Relaxed structures from a DFT study of Ce on Mo's site in MoS2 (R3m)

They can include metastable forms and reference structures, such as a clean host or a free molecule. Learned potentials proposed many of the starting structures, and made any amorphous part.

A periodic cell (CeMo15S32, charge -1, net moment 1 μB), relaxed in HSE06 with forces of up to 0.16 eV/Å left:
48
Lattice="6.3508 -3.6667 -6.1949 0 7.3333 -6.1949 6.3508 3.6667 6.1949" pbc="T T T"
S 6.354 -1.594 -7.796
S 1.784 6.306 -7.804
S 10.925 6.307 -7.805
S 4.759 0.972 -7.744
S 7.949 0.973 -7.744
S 3.216 3.637 -7.748
S 9.492 3.637 -7.748
S 6.354 3.666 -7.749
S 4.814 6.403 -7.747
S 7.895 6.403 -7.747
Mo 4.748 -0.82 -6.194
Mo 7.961 -0.819 -6.194
Mo 3.187 1.84 -6.198
Mo 9.523 1.84 -6.197
Mo 6.355 1.86 -6.197
Mo 1.654 4.518 -6.203
Mo 11.055 4.519 -6.203
Mo 4.787 4.574 -6.202
Mo 7.922 4.574 -6.203
Ce 0.004 7.329 -6.193
Mo 3.271 7.305 -6.199
Mo 6.355 7.324 -6.201
Mo 9.44 7.306 -6.2
S 3.218 3.64 -4.652
S 9.491 3.641 -4.652
S 6.355 3.673 -4.652
S 4.817 6.401 -4.654
S 7.893 6.401 -4.654
S 6.354 -1.59 -4.589
S 4.758 0.977 -4.645
S 7.951 0.978 -4.645
S 1.794 6.303 -4.591
S 10.916 6.304 -4.592
S 3.172 1.836 -1.518
S 6.353 1.838 -1.533
S 9.535 1.837 -1.518
S 4.768 4.582 -1.532
S 7.939 4.582 -1.533
S 6.354 7.333 -1.525
Mo 4.764 2.748 0.002
Mo 7.944 2.748 0.001
Mo 6.354 5.499 0
S 3.171 1.831 1.514
S 6.354 1.834 1.534
S 9.537 1.831 1.513
S 4.768 4.584 1.536
S 7.94 4.584 1.536
S 6.354 7.34 1.51

A periodic cell (CeMo15S32, charge -2), relaxed in HSE06:
48
Lattice="6.3508 -3.6667 -6.1949 0 7.3333 -6.1949 6.3508 3.6667 6.1949" pbc="T T T"
Ce 6.366 3.675 -12.361
S 6.364 -1.617 -7.81
S 1.778 6.326 -7.805
S 10.951 6.325 -7.805
S 4.772 0.965 -7.747
S 7.957 0.966 -7.747
S 3.221 3.654 -7.747
S 6.365 3.674 -7.749
S 9.508 3.654 -7.746
S 4.814 6.412 -7.743
S 7.917 6.411 -7.743
Mo 4.753 -0.827 -6.195
Mo 7.978 -0.827 -6.196
Mo 3.203 1.849 -6.201
Mo 9.528 1.849 -6.202
Mo 6.366 1.861 -6.201
Mo 1.661 4.529 -6.195
Mo 11.071 4.528 -6.195
Mo 4.797 4.581 -6.2
Mo 7.935 4.581 -6.2
Mo 3.272 7.322 -6.194
Mo 6.367 7.324 -6.199
Mo 9.459 7.321 -6.193
S 7.96 0.972 -4.651
S 6.365 3.674 -4.653
S 4.822 6.409 -4.652
S 7.91 6.408 -4.65
S 6.366 -1.587 -4.564
S 4.771 0.972 -4.65
S 3.227 3.647 -4.65
S 9.504 3.646 -4.65
S 1.804 6.31 -4.565
S 10.927 6.309 -4.564
S 3.188 1.842 -1.52
S 6.365 1.839 -1.535
S 9.543 1.841 -1.519
S 4.78 4.592 -1.534
S 7.951 4.592 -1.535
S 6.365 7.348 -1.52
Mo 4.78 2.757 -0.002
Mo 7.952 2.757 -0.002
Mo 6.366 5.509 -0.001
S 3.187 1.841 1.514
S 6.366 1.839 1.532
S 9.544 1.841 1.515
S 4.777 4.592 1.531
S 7.954 4.592 1.531
S 6.366 7.347 1.515

A periodic cell (CeMo15S32, charge -3, net moment 1 μB), relaxed in HSE06 with forces of up to 0.15 eV/Å left:
48
Lattice="6.3508 -3.6667 -6.1949 0 7.3333 -6.1949 6.3508 3.6667 6.1949" pbc="T T T"
S 6.365 -1.611 -7.822
S 6.365 3.664 -7.756
S 1.829 6.314 -7.818
S 10.902 6.316 -7.818
S 4.774 0.959 -7.746
S 7.955 0.96 -7.746
S 3.242 3.645 -7.748
S 9.488 3.646 -7.748
S 4.829 6.407 -7.74
S 7.902 6.407 -7.74
Mo 4.761 -0.829 -6.198
Mo 7.97 -0.829 -6.198
Mo 3.211 1.846 -6.202
Mo 9.521 1.847 -6.202
Mo 6.366 1.858 -6.203
Mo 1.715 4.54 -6.193
Mo 11.016 4.541 -6.193
Mo 4.814 4.572 -6.2
Mo 7.918 4.572 -6.2
Ce 0.016 7.292 -6.161
Mo 3.296 7.318 -6.194
Mo 9.435 7.319 -6.193
S 4.774 0.966 -4.654
S 7.957 0.967 -4.654
S 4.84 6.404 -4.652
S 7.892 6.404 -4.651
S 6.365 -1.573 -4.555
S 3.251 3.634 -4.645
S 9.48 3.634 -4.645
S 6.366 3.662 -4.649
S 1.864 6.293 -4.548
S 10.869 6.295 -4.549
S 3.188 1.841 -1.514
S 6.365 1.848 -1.534
S 9.541 1.841 -1.514
S 4.781 4.605 -1.533
S 7.948 4.605 -1.533
S 6.364 7.387 -1.497
Mo 6.366 0 -0.004
Mo 4.781 2.767 -0.002
Mo 7.949 2.768 -0.002
Mo 6.365 5.528 -0.001
S 3.184 1.841 1.505
S 6.365 1.848 1.531
S 9.546 1.841 1.505
S 4.779 4.604 1.529
S 7.952 4.604 1.529
S 6.365 7.386 1.493

A periodic cell (CeMo15S32, charge +2), relaxed in HSE06 with forces of up to 0.16 eV/Å left:
48
Lattice="6.3508 -3.6667 -6.1949 0 7.3333 -6.1949 6.3508 3.6667 6.1949" pbc="T T T"
S 6.364 -1.593 -7.755
S 3.269 3.626 -7.772
S 9.461 3.626 -7.774
S 1.839 6.298 -7.772
S 10.894 6.299 -7.773
S 4.851 6.405 -7.759
S 7.88 6.405 -7.76
S 4.762 0.982 -7.739
S 7.967 0.982 -7.74
S 6.364 3.668 -7.746
Mo 4.753 -0.807 -6.19
Mo 7.979 -0.806 -6.19
Mo 3.183 1.855 -6.194
Mo 6.365 1.858 -6.194
Mo 1.769 4.488 -6.195
Mo 10.963 4.487 -6.197
Mo 4.802 4.585 -6.199
Mo 7.929 4.585 -6.2
Ce 0.017 7.301 -6.185
Mo 3.337 7.314 -6.202
Mo 6.366 7.327 -6.198
Mo 9.395 7.313 -6.203
S 6.366 -1.587 -4.623
S 4.762 0.989 -4.644
S 7.969 0.989 -4.645
S 3.273 3.627 -4.621
S 9.458 3.627 -4.622
S 6.366 3.673 -4.65
S 1.853 6.293 -4.618
S 10.879 6.292 -4.62
S 4.853 6.406 -4.637
S 7.88 6.406 -4.638
S 3.183 1.835 -1.528
S 9.547 1.837 -1.528
S 6.365 1.855 -1.523
S 4.789 4.599 -1.534
S 7.94 4.599 -1.534
S 6.366 7.406 -1.501
Mo 4.755 2.761 0.001
Mo 7.975 2.762 0.001
Mo 3.198 5.522 -0.001
Mo 6.366 5.539 -0.003
S 3.185 1.831 1.525
S 9.544 1.831 1.525
S 6.365 1.854 1.522
S 4.791 4.6 1.537
S 7.939 4.599 1.537
S 6.365 7.414 1.495

A periodic cell (CeMo15S32, charge -4), relaxed in HSE06 with forces of up to 0.12 eV/Å left:
48
Lattice="6.3508 -3.6667 -6.1949 0 7.3333 -6.1949 6.3508 3.6667 6.1949" pbc="T T T"
S 6.343 -1.652 -7.829
S 7.935 0.947 -7.765
S 9.454 3.619 -7.797
S 1.81 6.311 -7.828
S 10.881 6.314 -7.83
S 4.811 6.393 -7.753
S 7.879 6.394 -7.753
S 6.344 3.658 -7.744
Mo 4.747 -0.84 -6.218
Mo 7.941 -0.838 -6.217
Mo 3.198 1.843 -6.209
Mo 6.346 1.836 -6.211
Mo 9.491 1.843 -6.21
Mo 1.768 4.521 -6.201
Mo 10.921 4.524 -6.202
Mo 4.757 4.556 -6.203
Mo 7.934 4.556 -6.204
Mo 3.28 7.293 -6.201
Mo 6.345 7.316 -6.206
Mo 9.413 7.295 -6.202
S 4.756 0.944 -4.662
S 7.934 0.945 -4.66
S 6.346 3.651 -4.668
S 7.875 6.397 -4.65
S 6.344 -1.641 -4.601
S 3.24 3.61 -4.609
S 9.451 3.611 -4.609
S 1.811 6.309 -4.579
S 10.882 6.312 -4.58
S 4.817 6.396 -4.648
S 11.104 4.614 -1.569
S 9.585 7.285 -1.6
S 3.171 1.825 -1.527
S 6.343 1.837 -1.539
S 9.515 1.826 -1.529
S 4.759 4.605 -1.541
S 7.928 4.606 -1.541
S 6.344 7.412 -1.481
Mo 4.76 2.763 -0.013
Mo 7.928 2.764 -0.014
Mo 6.345 5.533 -0.008
Ce 6.348 10.921 -0.009
S 3.161 1.829 1.493
S 6.344 1.84 1.517
S 9.526 1.83 1.492
S 4.757 4.604 1.519
S 7.931 4.604 1.519
S 6.344 7.411 1.465

A periodic cell (CeMo15S32, net moment 2 μB), relaxed in HSE06:
48
Lattice="6.3508 -3.6667 -6.1949 0 7.3333 -6.1949 6.3508 3.6667 6.1949" pbc="T T T"
S 6.354 -1.611 -7.785
S 3.236 3.63 -7.76
S 9.472 3.631 -7.76
S 1.797 6.305 -7.796
S 10.912 6.307 -7.796
S 4.821 6.403 -7.752
S 7.887 6.403 -7.753
S 4.757 0.967 -7.743
S 7.951 0.967 -7.743
S 6.354 3.665 -7.749
Mo 4.744 -0.823 -6.195
Mo 7.965 -0.824 -6.195
Mo 3.184 1.842 -6.198
Mo 9.525 1.843 -6.198
Mo 6.355 1.856 -6.197
Mo 1.709 4.506 -6.2
Mo 11 4.507 -6.2
Mo 4.789 4.575 -6.201
Mo 7.92 4.576 -6.201
Ce 0.005 7.314 -6.183
Mo 3.295 7.315 -6.201
Mo 6.355 7.323 -6.2
Mo 9.414 7.314 -6.201
S 6.355 3.669 -4.652
S 6.354 -1.601 -4.599
S 4.755 0.971 -4.648
S 7.954 0.971 -4.649
S 3.239 3.629 -4.638
S 9.47 3.629 -4.638
S 1.815 6.296 -4.593
S 10.894 6.296 -4.594
S 4.825 6.403 -4.647
S 7.884 6.402 -4.647
S 3.178 1.838 -1.524
S 6.354 1.841 -1.532
S 9.53 1.838 -1.524
S 4.772 4.59 -1.536
S 7.935 4.59 -1.536
S 6.354 7.364 -1.512
Mo 4.761 2.756 -0.002
Mo 7.947 2.756 -0.002
Mo 6.355 5.511 -0.002
S 3.177 1.833 1.517
S 6.354 1.839 1.528
S 9.531 1.833 1.516
S 4.772 4.59 1.535
S 7.936 4.59 1.535
S 6.354 7.37 1.501

A periodic cell (CeMo15S32, charge +1, net moment 1 μB), relaxed in DD-RSH-CAM:
48
Lattice="6.3508 -3.6667 -6.1949 0 7.3333 -6.1949 6.3508 3.6667 6.1949" pbc="T T T"
S 6.354 -1.59 -7.778
S 3.235 3.625 -7.759
S 9.473 3.625 -7.761
S 1.807 6.299 -7.798
S 10.897 6.297 -7.799
S 4.83 6.401 -7.753
S 7.876 6.398 -7.76
S 4.758 0.982 -7.742
S 7.955 0.981 -7.742
S 6.354 3.664 -7.746
Mo 4.748 -0.8 -6.192
Mo 7.962 -0.803 -6.192
Mo 3.178 1.838 -6.194
Mo 6.357 1.857 -6.192
Mo 1.701 4.503 -6.203
Mo 11.007 4.499 -6.204
Mo 4.788 4.576 -6.201
Mo 7.921 4.577 -6.203
Mo 3.301 7.299 -6.203
Mo 9.397 7.295 -6.206
S 6.355 3.674 -4.652
S 6.354 -1.589 -4.607
S 4.756 0.987 -4.64
S 7.958 0.986 -4.64
S 3.236 3.631 -4.638
S 9.473 3.632 -4.638
S 1.819 6.297 -4.604
S 10.883 6.294 -4.605
S 4.832 6.402 -4.649
S 7.876 6.398 -4.644
S 3.173 1.836 -1.52
S 6.354 1.845 -1.534
S 9.538 1.834 -1.519
S 4.774 4.585 -1.535
S 7.937 4.585 -1.536
S 6.352 7.353 -1.518
Mo 6.358 -0.003 -0.006
Mo 4.759 2.752 0.001
Mo 7.95 2.752 0.001
Mo 3.183 5.507 0
Mo 6.357 5.507 0
Ce 6.349 10.974 0.001
S 3.172 1.829 1.514
S 6.355 1.84 1.532
S 9.538 1.826 1.512
S 4.775 4.587 1.539
S 7.936 4.586 1.54
S 6.352 7.364 1.503

A periodic cell (CeMo15S32), relaxed in DD-RSH-CAM with forces of up to 0.12 eV/Å left:
48
Lattice="6.3508 -3.6667 -6.1949 0 7.3333 -6.1949 6.3508 3.6667 6.1949" pbc="T T T"
S 6.355 -1.581 -7.777
S 1.791 6.299 -7.795
S 10.919 6.299 -7.797
S 4.757 0.981 -7.742
S 7.952 0.982 -7.741
S 3.22 3.629 -7.749
S 9.488 3.629 -7.747
S 6.354 3.665 -7.75
S 4.82 6.403 -7.75
S 7.888 6.403 -7.75
Mo 4.754 -0.81 -6.191
Mo 7.955 -0.809 -6.189
Mo 3.183 1.838 -6.196
Mo 9.526 1.838 -6.195
Mo 6.355 1.862 -6.195
Mo 1.659 4.515 -6.207
Mo 11.05 4.516 -6.207
Mo 4.787 4.573 -6.206
Mo 7.922 4.574 -6.206
Mo 3.277 7.296 -6.199
Mo 6.354 7.327 -6.203
Mo 9.432 7.296 -6.201
S 3.221 3.64 -4.654
S 9.488 3.641 -4.654
S 6.354 3.679 -4.654
S 4.824 6.4 -4.657
S 7.886 6.401 -4.657
S 6.354 -1.581 -4.605
S 4.756 0.989 -4.642
S 7.953 0.99 -4.641
S 1.799 6.301 -4.606
S 10.911 6.302 -4.607
S 3.168 1.837 -1.512
S 6.353 1.842 -1.528
S 9.538 1.837 -1.514
S 4.768 4.578 -1.529
S 7.938 4.578 -1.53
S 6.354 7.327 -1.526
Mo 4.757 2.744 0.007
Mo 7.95 2.744 0.005
Mo 6.355 5.497 0.001
Ce 6.355 10.988 -0.002
S 3.167 1.83 1.515
S 6.354 1.835 1.533
S 9.54 1.831 1.513
S 4.769 4.585 1.539
S 7.94 4.585 1.538
S 6.354 7.34 1.507

A periodic cell (CeMo15S32, charge -1, net moment 1 μB), relaxed in DD-RSH-CAM with forces of up to 0.15 eV/Å left:
48
Lattice="6.3508 -3.6667 -6.1949 0 7.3333 -6.1949 6.3508 3.6667 6.1949" pbc="T T T"
S 6.354 -1.594 -7.796
S 1.784 6.306 -7.803
S 10.925 6.307 -7.804
S 4.759 0.972 -7.744
S 7.949 0.973 -7.744
S 3.216 3.637 -7.747
S 9.492 3.637 -7.747
S 6.354 3.666 -7.748
S 4.814 6.403 -7.746
S 7.895 6.403 -7.746
Mo 4.748 -0.82 -6.194
Mo 7.961 -0.819 -6.194
Mo 3.187 1.84 -6.198
Mo 9.523 1.84 -6.197
Mo 6.355 1.86 -6.197
Mo 1.654 4.518 -6.203
Mo 11.055 4.519 -6.203
Mo 4.787 4.574 -6.202
Mo 7.922 4.574 -6.203
Ce 0.004 7.329 -6.193
Mo 3.271 7.305 -6.199
Mo 6.355 7.324 -6.201
Mo 9.44 7.306 -6.2
S 3.218 3.64 -4.652
S 9.491 3.641 -4.652
S 6.355 3.673 -4.653
S 4.817 6.401 -4.654
S 7.893 6.401 -4.654
S 6.354 -1.59 -4.589
S 4.758 0.977 -4.645
S 7.951 0.978 -4.645
S 1.794 6.303 -4.592
S 10.916 6.304 -4.592
S 3.172 1.836 -1.517
S 6.353 1.838 -1.533
S 9.535 1.837 -1.518
S 4.768 4.582 -1.532
S 7.939 4.582 -1.532
S 6.354 7.333 -1.524
Mo 4.764 2.748 0.002
Mo 7.944 2.748 0.001
Mo 6.354 5.499 0
S 3.171 1.831 1.514
S 6.354 1.833 1.533
S 9.537 1.831 1.513
S 4.768 4.584 1.536
S 7.94 4.584 1.535
S 6.354 7.34 1.51

A periodic cell (CeMo15S32, charge -2), relaxed in DD-RSH-CAM:
48
Lattice="6.3508 -3.6667 -6.1949 0 7.3333 -6.1949 6.3508 3.6667 6.1949" pbc="T T T"
Ce 6.366 3.675 -12.361
S 6.364 -1.617 -7.81
S 1.778 6.326 -7.805
S 10.951 6.325 -7.805
S 4.772 0.965 -7.747
S 7.957 0.966 -7.747
S 3.221 3.654 -7.746
S 6.365 3.675 -7.748
S 9.508 3.654 -7.746
S 4.814 6.412 -7.742
S 7.917 6.411 -7.742
Mo 4.753 -0.827 -6.195
Mo 7.978 -0.827 -6.196
Mo 3.203 1.849 -6.201
Mo 9.528 1.849 -6.202
Mo 6.366 1.861 -6.201
Mo 1.661 4.529 -6.195
Mo 11.071 4.528 -6.195
Mo 4.797 4.581 -6.2
Mo 7.935 4.581 -6.2
Mo 3.272 7.322 -6.194
Mo 6.367 7.324 -6.199
Mo 9.459 7.321 -6.193
S 4.771 0.972 -4.65
S 7.96 0.972 -4.651
S 3.227 3.647 -4.65
S 9.504 3.646 -4.65
S 6.365 3.674 -4.654
S 4.822 6.409 -4.652
S 7.91 6.408 -4.651
S 6.366 -1.587 -4.565
S 1.804 6.31 -4.565
S 10.927 6.309 -4.565
S 3.188 1.842 -1.52
S 6.365 1.839 -1.534
S 9.543 1.841 -1.519
S 4.78 4.592 -1.534
S 7.951 4.592 -1.534
S 6.365 7.348 -1.519
Mo 4.78 2.757 -0.002
Mo 7.952 2.757 -0.002
Mo 6.366 5.509 -0.001
S 3.187 1.841 1.514
S 6.366 1.839 1.532
S 9.544 1.841 1.515
S 4.777 4.592 1.53
S 7.954 4.592 1.531
S 6.366 7.347 1.514

A periodic cell (CeMo15S32, charge -3, net moment 1 μB), relaxed in DD-RSH-CAM with forces of up to 0.11 eV/Å left:
48
Lattice="6.3508 -3.6667 -6.1949 0 7.3333 -6.1949 6.3508 3.6667 6.1949" pbc="T T T"
S 6.364 -1.636 -7.811
S 3.24 3.644 -7.758
S 9.49 3.645 -7.758
S 1.794 6.33 -7.807
S 10.936 6.331 -7.807
S 4.774 0.961 -7.749
S 7.956 0.961 -7.75
S 6.365 3.669 -7.749
S 4.823 6.409 -7.742
S 7.908 6.409 -7.741
Mo 4.77 -0.824 -6.199
Mo 7.961 -0.824 -6.199
Mo 3.211 1.848 -6.201
Mo 9.52 1.849 -6.201
Mo 6.366 1.858 -6.203
Mo 1.725 4.537 -6.192
Mo 11.006 4.539 -6.191
Mo 4.803 4.575 -6.199
Mo 7.93 4.575 -6.199
Ce 0.015 7.313 -6.176
Mo 3.286 7.306 -6.192
Mo 6.366 7.329 -6.199
Mo 9.447 7.306 -6.191
S 4.775 0.966 -4.652
S 7.956 0.966 -4.652
S 6.366 3.666 -4.654
S 6.365 -1.614 -4.57
S 3.248 3.636 -4.635
S 9.483 3.637 -4.634
S 1.813 6.318 -4.564
S 10.92 6.32 -4.564
S 4.832 6.406 -4.649
S 7.9 6.407 -4.649
S 3.184 1.838 -1.512
S 6.365 1.846 -1.531
S 9.545 1.837 -1.512
S 4.78 4.603 -1.532
S 7.949 4.603 -1.532
S 6.364 7.385 -1.493
Mo 4.78 2.765 -0.002
Mo 7.951 2.765 -0.002
Mo 6.366 5.524 0.001
S 3.181 1.839 1.505
S 6.365 1.845 1.53
S 9.549 1.839 1.505
S 4.777 4.602 1.529
S 7.954 4.602 1.53
S 6.365 7.383 1.495

A periodic cell (CeMo15S32, charge +2), relaxed in DD-RSH-CAM:
48
Lattice="6.3508 -3.6667 -6.1949 0 7.3333 -6.1949 6.3508 3.6667 6.1949" pbc="T T T"
S 6.365 -1.593 -7.759
S 3.265 3.628 -7.772
S 9.465 3.628 -7.773
S 1.835 6.3 -7.778
S 10.897 6.301 -7.778
S 4.85 6.405 -7.757
S 7.881 6.405 -7.757
S 4.763 0.98 -7.738
S 7.966 0.98 -7.738
S 6.364 3.668 -7.744
Mo 4.752 -0.813 -6.189
Mo 7.98 -0.812 -6.19
Mo 3.185 1.856 -6.195
Mo 6.365 1.858 -6.193
Mo 1.761 4.494 -6.195
Mo 10.97 4.494 -6.196
Mo 4.8 4.584 -6.2
Mo 7.931 4.584 -6.201
Ce 0.017 7.3 -6.185
Mo 3.331 7.312 -6.202
Mo 6.366 7.327 -6.197
Mo 9.401 7.312 -6.203
S 6.366 3.674 -4.652
S 6.366 -1.586 -4.618
S 4.763 0.988 -4.644
S 7.968 0.988 -4.645
S 3.27 3.63 -4.622
S 9.461 3.63 -4.623
S 1.849 6.295 -4.613
S 10.883 6.295 -4.615
S 4.851 6.407 -4.639
S 7.881 6.407 -4.64
S 3.183 1.835 -1.529
S 9.547 1.836 -1.528
S 6.365 1.855 -1.523
S 4.788 4.598 -1.534
S 7.942 4.599 -1.533
S 6.366 7.403 -1.503
Mo 4.756 2.76 0.001
Mo 7.974 2.761 0.001
Mo 3.196 5.522 -0.001
Mo 6.366 5.537 -0.003
S 3.186 1.831 1.525
S 9.544 1.831 1.525
S 6.365 1.854 1.522
S 4.789 4.6 1.536
S 7.94 4.6 1.536
S 6.365 7.411 1.495

A periodic cell (CeMo15S32, charge -4), relaxed in DD-RSH-CAM:
48
Lattice="6.3508 -3.6667 -6.1949 0 7.3333 -6.1949 6.3508 3.6667 6.1949" pbc="T T T"
S 6.343 -1.648 -7.825
S 7.938 0.951 -7.768
S 1.792 6.312 -7.828
S 10.898 6.315 -7.829
S 4.803 6.395 -7.753
S 7.886 6.396 -7.753
S 6.344 3.664 -7.736
Mo 4.741 -0.835 -6.217
Mo 7.947 -0.834 -6.216
Mo 3.194 1.845 -6.208
Mo 6.347 1.835 -6.211
Mo 9.494 1.845 -6.209
Mo 1.756 4.515 -6.201
Mo 10.933 4.518 -6.201
Mo 4.741 4.557 -6.203
Mo 7.951 4.556 -6.204
Mo 3.268 7.289 -6.2
Mo 6.345 7.312 -6.208
Mo 9.426 7.291 -6.201
S 4.754 0.949 -4.658
S 7.936 0.95 -4.656
S 6.346 3.657 -4.674
S 7.881 6.399 -4.651
S 6.344 -1.638 -4.605
S 3.231 3.612 -4.603
S 9.459 3.613 -4.603
S 1.79 6.311 -4.581
S 10.902 6.314 -4.582
S 4.811 6.399 -4.649
S 11.101 4.618 -1.571
S 3.112 7.285 -1.61
S 9.576 7.284 -1.608
S 3.168 1.822 -1.533
S 6.343 1.836 -1.537
S 9.518 1.823 -1.535
S 4.757 4.6 -1.543
S 7.93 4.601 -1.544
S 6.344 7.398 -1.487
Mo 4.753 2.759 -0.014
Mo 7.936 2.76 -0.014
Mo 6.345 5.524 -0.008
Ce 6.348 10.949 -0.013
S 3.159 1.827 1.5
S 6.345 1.838 1.513
S 9.528 1.828 1.5
S 4.756 4.599 1.521
S 7.932 4.599 1.522
S 6.344 7.397 1.472

A periodic cell (CeMo15S32, net moment 2 μB), relaxed in DD-RSH-CAM:
48
Lattice="6.3508 -3.6667 -6.1949 0 7.3333 -6.1949 6.3508 3.6667 6.1949" pbc="T T T"
S 6.354 -1.611 -7.789
S 3.236 3.631 -7.76
S 9.472 3.631 -7.76
S 1.796 6.307 -7.799
S 10.913 6.308 -7.799
S 4.821 6.403 -7.751
S 7.887 6.403 -7.751
S 4.758 0.966 -7.742
S 7.95 0.966 -7.742
S 6.354 3.665 -7.748
Mo 4.746 -0.826 -6.195
Mo 7.963 -0.827 -6.194
Mo 3.184 1.843 -6.198
Mo 9.525 1.843 -6.198
Mo 6.355 1.855 -6.197
Mo 1.709 4.51 -6.2
Mo 11.001 4.51 -6.2
Mo 4.789 4.575 -6.201
Mo 7.921 4.575 -6.201
Ce 0.005 7.314 -6.184
Mo 3.291 7.312 -6.201
Mo 6.355 7.323 -6.2
Mo 9.418 7.311 -6.201
S 6.355 3.669 -4.652
S 6.354 -1.602 -4.595
S 4.756 0.97 -4.649
S 7.953 0.97 -4.649
S 3.239 3.63 -4.638
S 9.47 3.63 -4.638
S 1.812 6.298 -4.591
S 10.897 6.298 -4.592
S 4.825 6.403 -4.648
S 7.885 6.403 -4.648
S 3.176 1.837 -1.524
S 6.354 1.842 -1.531
S 9.531 1.837 -1.524
S 4.772 4.59 -1.535
S 7.935 4.59 -1.535
S 6.354 7.366 -1.511
Mo 4.76 2.755 -0.001
Mo 7.949 2.755 -0.002
Mo 6.355 5.513 -0.002
S 3.176 1.832 1.516
S 6.354 1.839 1.528
S 9.532 1.832 1.515
S 4.772 4.59 1.534
S 7.936 4.59 1.534
S 6.354 7.371 1.499
